1. monoclinic In₃AlGaN₂As₃ (space group Cm, no. 8), (010) facet, slab thickness = 5.8 Å: DFT-r2SCAN ionization potential (IP) 5.17 eV
2. tetragonal PbSnO₂ (space group I-4m2, no. 119), 2D sheet, layer count 1: r2SCAN+rVV10 ionization potential (IP) 4.96 eV
3. trigonal AlVC₂ (space group P3m1, no. 156), (11-20) facet, slab thickness = 8.5 Å: rev-vdW-DF2 ionization potential (IP) 4.46 eV
4. 1T-PtSSe, 2D sheet, layer count 1: DFT-PBEsol (remark: doubtful) ionization potential (IP) 6.15 eV
5. 1T-HfSe2 (space group P-3m1), sheet, 3 layers: HSE06@PBE ionization potential (IP) 5.89 eV
6. rhombohedral Ga₂S₃ (gallium sesquisulfide) (space group R-3c, no. 167), (11-20) facet, slab thickness = 9.3 Å: r2SCAN+D3(BJ) ionization potential (IP) 6.64 eV
7. trigonal CuSbPCl (space group P3m1, no. 156), 2D sheet, layer count 1: HSEsol (remark: doubtful) ionization potential (IP) 7.05 eV
8. monoclinic BaSrF₂I₂ (space group P2₁/m, no. 11), (010) facet, slab thickness = 6.8 Å: DFT-PBE ionization potential (IP) 5.57 eV
9. monoclinic hafnium dioxide (space group P2₁/c, no. 14), (010) facet, slab thickness = 5.2 Å: DFT-PBEsol ionization potential (IP) 3.89 eV
10. elemental silicon-XII, (11-20) facet, 11.8 Å slab, dangling bonds saturated with H: DFT (LDA) ionization potential (IP) 4.68 eV
11. WSSe (space group Pm), sheet, 1 layer: optB86b-vdW (remark: doubtful) ionization potential (IP) 5.23 eV
12. SnGeSeTe (space group R3m), (010) surface, 6.3 Å film: PW91 ionization potential (IP) 4.60 eV
13. tetragonal NbP (niobium monophosphide) (space group I4₁md, no. 109), (110) facet, slab thickness = 8.2 Å: DFT-PBE ionization potential (IP) 3.93 eV
14. trigonal K₂PtC₂ (space group P-3m1, no. 164), (11-20) facet, slab thickness = 5.1 Å: HSE06@PBE ionization potential (IP) 2.00 eV
15. monoclinic Sb₄SSeTe₄ (space group Pm, no. 6), 2D sheet, layer count 1: PBE+D3(BJ) (remark: doubtful) ionization potential (IP) 5.55 eV
16. InAs, (110) film, about 9 Å thick: RPBE+D3(BJ) ionization potential (IP) 4.85 eV
17. zinc-blende aluminium phosphide, (110) facet, slab thickness = 3.8 Å: DFT-HSE06 ionization potential (IP) 6.56 eV
18. titania-II, (100) facet, slab thickness = 6.8 Å: PBE0 ionization potential (IP) 9.37 eV [observed: TiO2 (phase not stated): ionisation energy = 7.3 eV]
19. InGaN₂, slab cut parallel to the (11-20) plane, film thickness ~8 Å, plane indexed on the ordered lattice, Sb replacing the outermost In atoms: SCAN ionization potential (IP) 5.21 eV
20. SnSb2Te4, sheet: DFT-PBEsol ionization potential (IP) 4.89 eV
21. Sb2SeSTe (space group P2/m), sheet, 3 layers: PBEsol+D3(BJ) ionization potential (IP) 5.30 eV
22. monoclinic Al₅InAs₆ (space group Cm, no. 8), (010) facet, slab thickness = 6.1 Å: DFT-PBEsol ionization potential (IP) 5.34 eV
23. rutile stannic oxide (space group P4₂/mnm, no. 136), (100) facet, slab thickness = 4.8 Å: HSE06@PBE ionization potential (IP) 9.34 eV [observed: SnO2 (rutile, P42/mnm): ionisation energy = 8.5 eV]
24. trigonal In₂SeS (space group P3m1, no. 156), 2D sheet, layer count 1: PBE+D3(BJ) (remark: doubtful) ionization potential (IP) 6.28 eV
25. rutile vanadium(IV) oxide, (001) facet, slab thickness = 4.2 Å: DFT-r2SCAN ionization potential (IP) 5.11 eV
26. Mg2CdHg2S2Te3 (space group Cm), (010) surface, 8.7 Å film: DFT-PBE ionization potential (IP) 5.57 eV
27. wolframite indium orthotantalate (space group P2/c, no. 13), (001) facet, slab thickness = 10.3 Å: HSE06@PBE ionization potential (IP) 7.99 eV
28. A-type yttrium(III) oxide (space group P-3m1, no. 164), (0001) facet, slab thickness = 17.3 Å: HSE06@PBE ionization potential (IP) 7.53 eV
29. hexagonal KCaCO₃F (space group P-6m2, no. 187), (11-20) facet, slab thickness = 7.7 Å: DFT-r2SCAN ionization potential (IP) 6.01 eV
30. orthorhombic Ga₃Al₂AsSb₄ (space group Imm2, no. 44), (100) facet, slab thickness = 4.3 Å: DFT-HSE06 ionization potential (IP) 5.38 eV
31. HfSSe (space group P3m1), sheet, 2 layers: DFT-r2SCAN (remark: doubtful) ionization potential (IP) 6.06 eV
32. trigonal MnHgSeTe (space group P3m1, no. 156), (11-20) facet, slab thickness = 8.8 Å: DFT-PBEsol (remark: not the ground state) ionization potential (IP) 4.78 eV